First-principles data

Calculations on the yttrium titanium cobalt hydride YTi2CoH6 (Amm2, No. 38) with r2SCAN (remark: doubtful: it includes the strain energy of another functional's geometry) yield an energy of formation of -0.3 eV per atom.
With PBEsol, we obtain for the Zr-Ni-Sn compound ZrNiSn (P-62m, No. 189) (remark: doubtful: it includes the strain energy of another functional's geometry) an energy of formation of -0.6 eV per atom.
Calculations on CoVO3F2 (Cmcm, No. 63) with PBE+U yield a largest spin moment on one atom of 3.170 μB.
Calculations on the magnesium titanium oxide MgTiO3 (R-3c, No. 167) (pressure: 3 GPa) with PBEsol yield a volume of 10 Å³ per atom. In the lab, MgTiO3 (R-3) at ambient pressure shows a volume of 10.26 Å³/atom (diffraction).